With HSE06@PBE, we obtain for B1 P1 S4 in I-4 a computed minimum vertical band gap of 3.275 eV. Measurements on B1 P1 S4 (alloy, Ibam) find a band gap of 3.3 eV (UV-vis-NIR spectroscopy).

With GW (G0W0@PBEsol), we obtain for half-Heusler HfPtGe in F-43m a computed minimum vertical band gap of 1.671 eV.

With GW (G0W0@PBE), we obtain for zinc-blende Si0.5Ge0.5 (-2.4% biaxial strain in the (001) plane) a computed minimum vertical band gap of 2.675 eV.

Calculations on Mg2 Sb2 Sr1 in P-3m1 (on the lattice of CaMg2Sb2) with HSE06@PBE yield a computed minimum vertical band gap of 2.029 eV.

With PBE0, we obtain for Ag1 S2 Sc1 in P3m1 a computed minimum vertical band gap of 3.642 eV.

Calculations on Au1 F6 K1 in R-3m (on the lattice of KAsF6) with HSE06@PBE yield a computed minimum vertical band gap of 4.438 eV.

With PBE0, we obtain for rock-salt CaS (+1.5% biaxial strain in the (001) plane) a computed minimum vertical band gap of 5.228 eV. As measured, unstrained CaS (NaCl structure, Fm-3m) has a smallest direct gap of 5.34 eV (2 K, at X).

With DFT-PBEsol, we obtain for K1 S2 Y1 in R-3m (-1.5% biaxial strain in the (0001) plane) a computed minimum vertical band gap of 2.747 eV.

With HSE06@PBE, we obtain for C1 Mg1 N2 in R-3m (-1.2% biaxial strain in the (0001) plane) a computed minimum vertical band gap of 5.958 eV.

Calculations on CaZn2As2 in P-3m1 with DFT-PBE yield a computed minimum vertical band gap of 0.500 eV.

With HSE06@PBE, we obtain for InAl2N3 in I-4m2 (-4.5% biaxial strain in the (001) plane, other dimensions held) a computed minimum vertical band gap of 3.381 eV.

Calculations on Bi1 S2 Tl1 in R-3m (at 2 GPa) with hybrid DFT (HSE06) yield a computed minimum vertical band gap of 0.454 eV. In the lab, Bi1 S2 Tl1 (R-3m) at ambient pressure shows a band gap of 0.4 eV.

Calculations on Nowotny–Juza LiZnP (-1.5% uniaxial strain along [001], other dimensions held) with GW (G0W0@PBEsol) yield a computed minimum vertical band gap of 2.421 eV.

With DFT-PBE, we obtain for Be1 Hg1 Te3 Zn1 in P3m1 a computed minimum vertical band gap of 0.477 eV.

With HSE06@PBE, we obtain for cubic ZnSe (+2% uniaxial strain along [111], other dimensions held) a computed minimum vertical band gap of 2.245 eV. As measured, unstrained ZnSe (zincblende, F-43m) has a band gap of 2.7 eV (298 K).

Calculations on LiNCO in R3m with HSE06@PBE yield a computed minimum vertical band gap of 6.428 eV.